Calculated properties

Calculations on HfZr3O8 (space group P-4m2) (-2.4% biaxial strain in the (001) plane) with rSCAN yield a calculated band gap Eg of 4.83 eV.
With r²SCAN, we obtain for Ba3 Bi1 P1 (space group P-6m2) a calculated band gap Eg of 0.52 eV.
With HSE06@PBE, we obtain for I1 P1 Sn1 (space group Cm) a calculated band gap Eg of 0.96 eV.
With WC, we obtain for K1 Ni1 P1 S4 (space group P4_2/mnm) a calculated band gap Eg of 0.87 eV.
With HSE, we obtain for a 2D form of Ga1 Sb3 Te6 (remark: doubtful: the step to a band edge, which was taken from another method's bands, may not hold here) a calculated band gap Eg of 0.33 eV.
Calculations on Ni6GaSi (space group P4/mmm) (-1% uniaxial strain along [110]) with DFT-LDA yield a calculated band gap Eg of 0.00 eV.
Calculations on Br1 Cs3 I2 (space group C2/m) (external pressure of 6 GPa) with PBE0@PBE yield a calculated band gap Eg of 5.32 eV.
With HSE06@PBE, we obtain for ordered Hg0.25Zn0.75S (space group P3m1) (+3.38% shear deformation between [1-100] and [11-20]) a calculated band gap Eg of 1.67 eV.
With GW (G₀W₀@PBE), we obtain for cubic RbCdF3 (space group Pm-3m) (+0.75% shear strain between [001] and [110]) a calculated band gap Eg of 6.06 eV.
With r²SCAN, we obtain for barium aluminum niobium oxide (Ba2AlNbO6) (space group P4/mmm) a calculated band gap Eg of 0.57 eV.
Calculations on barium titanium tin oxide (Ba2TiSnO6) (space group Fm-3m) (biaxially strained by +1.2% in the (001) plane) with r²SCANh yield a calculated band gap Eg of 4.11 eV.
Calculations on Al1 B1 In1 N3 (space group P3m1) (at the lattice parameters of GaAlBN3) with HSEsol yield a calculated band gap Eg of 2.77 eV.
Calculations on ruthenium cobalt nickel silicide (RuCoNi2Si8) (space group Cm) (+3% [100] uniaxial strain) with GGA-PBEsol yield a calculated band gap Eg of 0.00 eV.
With GGA-PBEsol, we obtain for lead bismuth telluride (Pb2Bi2Te5) (space group P-3m1) a calculated band gap Eg of 0.00 eV.
Calculations on Ge5C3 (space group P-43m) with HSE06+D3(BJ) yield a calculated band gap Eg of 0.00 eV.
With GGA-PBE, we obtain for O5 Sb2 (space group Cmmm) a calculated band gap Eg of 0.00 eV. In the lab, O5 Sb2 (phase not stated) shows a band gap of 3.0 eV (anodic passive film on the metal).
With DFT-LDA, we obtain for C3 Si3 Sn2 Ta2 (space group R3m) a calculated band gap Eg of 0.00 eV.
With HSE06@PBE, we obtain for gallium aluminum arsenide (GaAl2As3) (space group P3m1) (biaxially strained by +1.5% in the (0001) plane) a calculated band gap Eg of 1.55 eV.
Calculations on KGaO2 (space group Fd-3m) (at 5 GPa) with HSE06@PBE yield a calculated band gap Eg of 4.25 eV.
With DFT-LDA, we obtain for CuAu-ordered GaAs0.5P0.5 (biaxially strained by +2% in the (001) plane) a calculated band gap Eg of 0.32 eV. Measurements on unstrained GaAs0.5P0.5 (alloy, F-43m) find a band gap of 2.0 eV (300 K).
Calculations on ordered HgSe0.75S0.25 (space group P-43m) (at the lattice parameters of Cd4Se3S) with HSE yield a calculated band gap Eg of 0.00 eV.
Calculations on magnesium cadmium zinc telluride (Mg2CdZn2Te5) (space group Imm2) (biaxially strained by +0.75% in the (010) plane) with PBE0+D3(BJ)-ATM yield a calculated band gap Eg of 2.87 eV.
With r²SCAN, we obtain for Hf2 I1 P1 Sn2 (space group P4mm) a calculated band gap Eg of 0.00 eV.
Calculations on strontium tin bromide (SrSnBr4) (space group P4/nmm) with GLLB-SC yield a calculated band gap Eg of 4.26 eV.
Calculations on PbBi2S2Te2 (space group R3m) with r²SCAN+rVV10 yield a calculated band gap Eg of 0.00 eV.
Calculations on ordered Sc0.25Al0.75N (space group Cm) with vdW-DF2 yield a calculated band gap Eg of 3.66 eV.
Calculations on Sr2Co5Cd5 intermetallic (space group P-6m2) (at the lattice parameters of Sr2Pt5Cd5) with GGA-PBE yield a calculated band gap Eg of 0.00 eV.
Calculations on Mg3 Na2 P2 S1 (space group P4/mmm) with GGA-PBEsol yield a calculated band gap Eg of 0.00 eV.
Calculations on Cd3 Se2 Te1 (space group P3m1) (biaxially strained by +3% in the (0001) plane) with B3LYP yield a calculated band gap Eg of 1.20 eV.
With HSE06@PBE, we obtain for K2PO3F (space group Pnma) (-1.2% uniaxial strain along [100]) a calculated band gap Eg of 6.51 eV.
Calculations on Ge1 Hf1 O4 (space group P-42_1m) (at the lattice parameters of HfTiO4) with HSE06+D3(BJ) yield a calculated band gap Eg of 3.98 eV.
Calculations on ordered Hf0.5Zr0.5O2 (space group C2/m) with GGA-PBEsol yield a calculated band gap Eg of 3.43 eV.